Q: What does DFT-PBEsol give for In (P63/mmc) (remark: doubtful)?
A: The near-Fermi-level density of states (DOS, window half-width ≈ 0.2 eV) is 0.456 states/eV per atom and the mean carrier speed at the Fermi energy is 10.38 10⁵ m/s.

Q: What does DFT-PBE give for InTi2C(11-20) (P63/mmc) (film thickness 4.7 Å)?
A: The near-Fermi-level density of states (DOS, window half-width ≈ 0.2 eV) is 0.852 states/eV per atom.

Q: What does DFT-PBE give for hexagonal close-packed Ni(0001) (film thickness 10.2 Å)?
A: The near-Fermi-level density of states (DOS, window half-width ≈ 0.2 eV) is 2.066 states/eV per atom, the spin polarisation near the Fermi level is -83.22 % and the maximum spin magnetic moment on a single atom is 0.644 μB.

Task: estimate the DFT (LDA) result for the (0001) surface of hcp Mn (P63/mmc) (4.0 Å film) (remark: doubtful).
Answer: near-Fermi-level density of states (DOS, window half-width ≈ 0.2 eV) 1.288 states/eV per atom

Task: estimate the DFT-r2SCAN result for Cu2AgCo (P-6m2).
Answer: near-Fermi-level density of states (DOS, window half-width ≈ 0.2 eV) 0.524 states/eV per atom, mean carrier speed at the Fermi energy 5.428 10⁵ m/s, spin polarisation near the Fermi level -41.68 % and maximum spin magnetic moment on a single atom 1.994 μB

Q: What does DFT-PBE give for B20 MnSi(001) (film thickness 8.9 Å)?
A: The near-Fermi-level density of states (DOS, window half-width ≈ 0.2 eV) is 0.538 states/eV per atom, the spin polarisation near the Fermi level is -41.75 % and the maximum spin magnetic moment on a single atom is 2.720 μB.

Q: What does optB88-vdW give for a (110) film of PdNi (~8 Å slab cut parallel to the {100} planes of the cubic parent structure)?
A: The near-Fermi-level density of states (DOS, window half-width ≈ 0.2 eV) is 1.661 states/eV per atom, the spin polarisation near the Fermi level is -71.11 % and the maximum spin magnetic moment on a single atom is 0.802 μB.

Q: What does WC give for MoTiC2 (R-3m)?
A: The near-Fermi-level density of states (DOS, window half-width ≈ 0.2 eV) is 0.337 states/eV per atom and the mean carrier speed at the Fermi energy is 5.187 10⁵ m/s.

Q: What does DFT-PBEsol give for NiAs-type CuSn?
A: The near-Fermi-level density of states (DOS, window half-width ≈ 0.2 eV) is 0.329 states/eV per atom and the mean carrier speed at the Fermi energy is 11.56 10⁵ m/s.

Task: estimate the DFT-PBEsol result for Ti2SiGe(010) (P-6m2) (film thickness 7.0 Å).
Answer: near-Fermi-level density of states (DOS, window half-width ≈ 0.2 eV) 1.077 states/eV per atom

Q: What does RPBE give for VMnO4 (Cmmm)?
A: The near-Fermi-level density of states (DOS, window half-width ≈ 0.2 eV) is 0.331 states/eV per atom, the spin polarisation near the Fermi level is 85.91 % and the maximum spin magnetic moment on a single atom is 3.042 μB.

Q: What does DFT-PBEsol give for CdAl (R-3m)?
A: The near-Fermi-level density of states (DOS, window half-width ≈ 0.2 eV) is 0.354 states/eV per atom.

Q: What does DFT-PBEsol give for a (0001) film of Ga13C2 (roughly 12 Å in thickness, outermost Ga sites occupied by Sn)?
A: The near-Fermi-level density of states (DOS, window half-width ≈ 0.2 eV) is 0.477 states/eV per atom.

Q: What does PBE+D3(BJ) give for a sheet of InAuSe2 (R3m) (2-layer stack)?
A: The near-Fermi-level density of states (DOS, window half-width ≈ 0.2 eV) is 0.158 states/eV per atom.

Experiment gives Ni0.5Pt0.5 (alloy, Fm-3m) an ordered moment of 0.28 μB (for Ni, magnetic diffuse neutron scattering).
Task: estimate the LDA (VWN) result for L10 PtNi (P4/mmm).
Answer: near-Fermi-level density of states (DOS, window half-width ≈ 0.2 eV) 1.690 states/eV per atom, mean carrier speed at the Fermi energy 3.000 10⁵ m/s, spin polarisation near the Fermi level -44.99 % and maximum spin magnetic moment on a single atom 0.683 μB

Task: estimate the DFT-PBE result for Sn2CuCo(10-10) (P-3m1) (film thickness 3.4 Å) (remark: doubtful).
Answer: near-Fermi-level density of states (DOS, window half-width ≈ 0.2 eV) 1.036 states/eV per atom

Q: What does DFT-PBE give for a (001) film of VTa2C3 (t_film ≈ 14 Å, surface ∥ parent {110}_cubic, outermost Ta → Mo)?
A: The near-Fermi-level density of states (DOS, window half-width ≈ 0.2 eV) is 0.500 states/eV per atom.

Q: What does DFT-r2SCAN give for costibite (CoSbS)?
A: The near-Fermi-level density of states (DOS, window half-width ≈ 0.2 eV) is 0.093 states/eV per atom.

Task: estimate the DFT-PBEsol result for a (110) film of AlCo (roughly 10 Å in thickness, outermost Al sites occupied by Pt).
Answer: near-Fermi-level density of states (DOS, window half-width ≈ 0.2 eV) 1.056 states/eV per atom, spin polarisation near the Fermi level -51.39 % and maximum spin magnetic moment on a single atom 1.551 μB

Q: What does DFT (LDA) give for NbSSe (R3m)?
A: The near-Fermi-level density of states (DOS, window half-width ≈ 0.2 eV) is 0.887 states/eV per atom and the mean carrier speed at the Fermi energy is 2.331 10⁵ m/s.

Task: estimate the DFT-PBEsol result for ZrSi2-type HfSi2.
Answer: near-Fermi-level density of states (DOS, window half-width ≈ 0.2 eV) 0.228 states/eV per atom

Task: estimate the DFT-PBE result for a (110) film of AlTi (~8 Å slab cut parallel to the {100} planes of the cubic parent structure).
Answer: near-Fermi-level density of states (DOS, window half-width ≈ 0.2 eV) 1.115 states/eV per atom

Q: What does DFT-PBE give for CdMg3(111) (Pm-3m) (film thickness 12.5 Å) (remark: doubtful)?
A: The near-Fermi-level density of states (DOS, window half-width ≈ 0.2 eV) is 0.449 states/eV per atom.

Task: estimate the PBE+D3(BJ) result for CuZnAl4 (I422).
Answer: near-Fermi-level density of states (DOS, window half-width ≈ 0.2 eV) 0.277 states/eV per atom

Task: estimate the DFT-PBEsol result for rhombohedral Sb(0001) (R-3m) (film thickness 14.7 Å) (remark: doubtful).
Answer: near-Fermi-level density of states (DOS, window half-width ≈ 0.2 eV) 0.128 states/eV per atom

Q: What does DFT-r2SCAN give for In3Ag2(0001) (P-3m1) (film thickness 5.8 Å) (remark: doubtful)?
A: The near-Fermi-level density of states (DOS, window half-width ≈ 0.2 eV) is 0.238 states/eV per atom.

Task: estimate the DFT-PBEsol result for AlCo2 (P-3m1).
Answer: near-Fermi-level density of states (DOS, window half-width ≈ 0.2 eV) 1.073 states/eV per atom, spin polarisation near the Fermi level -51.20 % and maximum spin magnetic moment on a single atom 1.698 μB

Q: What does DFT-PBE give for the (110) surface of CrS2 (I-42d) (9.0 Å film)?
A: The near-Fermi-level density of states (DOS, window half-width ≈ 0.2 eV) is 0.362 states/eV per atom, the spin polarisation near the Fermi level is 96.90 % and the maximum spin magnetic moment on a single atom is 2.789 μB.

Task: estimate the DFT-PBEsol result for Hf2GeSi3(100) (C2) (film thickness 8.8 Å).
Answer: near-Fermi-level density of states (DOS, window half-width ≈ 0.2 eV) 0.437 states/eV per atom

Task: estimate the DFT-PBE result for RhB(10-10) (P63/mmc) (film thickness 5.8 Å) (remark: doubtful).
Answer: near-Fermi-level density of states (DOS, window half-width ≈ 0.2 eV) 0.241 states/eV per atom

Task: estimate the DFT-PBEsol result for a (11-20) film of AuPd (t_film ≈ 8 Å, surface ∥ parent {110}_cubic, outermost Pd → Ni).
Answer: near-Fermi-level density of states (DOS, window half-width ≈ 0.2 eV) 0.898 states/eV per atom, spin polarisation near the Fermi level -67.70 % and maximum spin magnetic moment on a single atom 0.894 μB

Q: What does r2SCAN+rVV10 give for β-Pt2Si(10-10) (film thickness 22.5 Å)?
A: The near-Fermi-level density of states (DOS, window half-width ≈ 0.2 eV) is 0.214 states/eV per atom.